compound	space group	case	method	remark	result	measured
In3 Ni2	P-3m1	+0.8% uniaxial deformation along [11-20]	r2SCAN+rVV10	-	density of states within about 0.2 eV of the Fermi energy 0.312 states/eV per atom; strain-induced change in total energy 0.464 meV atom⁻¹; axial stress under uniaxial loading (tensile positive) 1.027 GPa	-
Ca1 Si1 Sr1	F-43m	-	PET-OMat-S (machine-learned potential)	-	polycrystalline longitudinal elastic wave velocity v$_{l}$ 4.787 km/s; polycrystalline shear wave velocity 2.787 km/s; θ$_{D}$^el 284.6 K	-
As2 Au2 Sr1	I4/mmm	-	HSE06 hybrid DFT	-	theoretical band gap 0.00 eV	-
Br5 Cs2 I1 Th1	I4mm	-0.8% uniaxial deformation along [100]	HSE06 hybrid DFT	without LO-TO splitting	ω$_{max}$(Γ) 187 cm-1	-
zinc-blende BeO	-	-	MS-B86bl	-	energy relative to the P42/mnm phase -4.59 meV atom⁻¹	-
Al2 Cd2 Se3 Te2	P-3m1	-	LDA (VWN)	-	theoretical lowest direct band-gap energy E$_{dir}$ 0.885 eV	-
Pt1 S4 Sn1	P-3m1	pressure: 2 GPa	r2SCAN+D3(BJ)	-	volume change -5.349 %	-
Zn3CdC4N8	R-3m	-	r2SCAN meta-GGA	-	crystal density 4.318 g/cm3; average nearest-neighbor distance ⟨d$_{NN}$⟩ 1.476 Å; unit-cell parameter a 6.644 Å; c-axis length 14.14 Å; average distance from Cd to its 6 nearest neighbors 2.329 Å; average distance from Zn to its 6 nearest neighbors 2.195 Å	-
ordered LaOBr$_{0.25}$Cl$_{0.25}$I$_{0.5}$	I4mm	-	DFT (PBEsol)	doubtful: it relaxed to a cell whose proportions differ from the given one's by over 8%	hole effective mass (harmonic mean over directions) 0.708 m_0; Voigt–Reuss–Hill shear modulus 25.15 GPa; VRH-averaged elastic modulus E 60.83 GPa; ω$_{max}$(Γ) of the simulation cell 528.9 cm-1; La$_{2}$O$_{2}$ClI–La$_{2}$O$_{2}$BrI mixing energy (P4mm endmembers as reference) 2.009 meV atom⁻¹; Poisson's ratio (Hill) 0.210	-
Al4 La1 Y1	F-43m	-	r2SCAN meta-GGA	-	density of states within about 0.2 eV of the Fermi energy 0.662 states/eV per atom	-
Ag10 Au1 Pt1	Fmmm	under biaxial strain of -1.5% in the (100) plane	HSE06 hybrid DFT	-	average volume per atom 17.2 Å³ per atom	-
Cu2 Ti3 Zn1	P4/mmm	-	DFT-LDA	-	magnetic moment per atom 0.18 μB/atom	-
ordered HgS$_{0.25}$Se$_{0.5}$Te$_{0.25}$	Pmm2	-	HISS	-	theoretical band gap 0.16 eV	-
Al2 Ba1 O4	P6$_{3}$22	-	DFT (PBEsol)	-	average volume per atom 14.8 Å³ per atom	volume = 14.88 Å³/atom (diffraction)
N1 Ni2 Pt1 Zn1	P4/mmm	-	HSE06 hybrid DFT	-	theoretical band gap 0.00 eV	-
TiNbVBi	I4/mmm	-	r2SCAN meta-GGA	-	crystal density 9.155 g/cm3; average nearest-neighbor distance ⟨d$_{NN}$⟩ 2.794 Å; unit-cell parameter a 4.928 Å; c-axis length 11.97 Å; average distance from Ti to its 14 nearest neighbors 3.070 Å; average distance from Nb to its 14 nearest neighbors 3.073 Å	-
As1 Ca4 Sn1	P4/mmm	-	DFT (PBEsol)	without LO-TO splitting	ω$_{max}$(Γ) 200 cm-1	-
AgCuCdSiSe4	I-4	+1.2% uniaxial strain along [110]	DFT (PBEsol)	-	frequency of the lowest Γ-point optical mode (negative values denote imaginary frequencies) 31.86 cm-1	-
orthorhombic MgSiN$_{2}$	-	+2.4% uniaxial deformation along [100]	DFT (PBEsol)	-	strain-induced change in total energy 4.534 meV atom⁻¹; axial stress under uniaxial loading (tensile positive) 5.757 GPa	-
Fe2 La1 P2	I4/mmm	pressure: 6 GPa	HSE06 hybrid DFT	-	density of states within about 0.2 eV of the Fermi energy 0.366 states/eV per atom	-
Al4 C1 S4	Cmc2$_{1}$	-	rMS-RPBEl	-	formation energy from the elements -0.77 eV per atom	-
Ga3 Ir2 Mg3 Rh1	P-62m	-	DFT-LDA	-	average volume per atom 15.0 Å³ per atom	-
B-Ta$_{2}$O$_{5}$	-	under biaxial strain of -1% in the (001) plane	r2SCAN meta-GGA	-	maximum distance from O to its first-shell neighbors 2.170 Å; ε$_{⊥}$ (normal to the (001) plane) 0.791 %	-
B3 MgTe	-	-	r2SCAN meta-GGA	-	static dielectric constant ε$_{0}$ 7.3	MgTe (β, wurtzite, P63mc): static permittivity = 6.1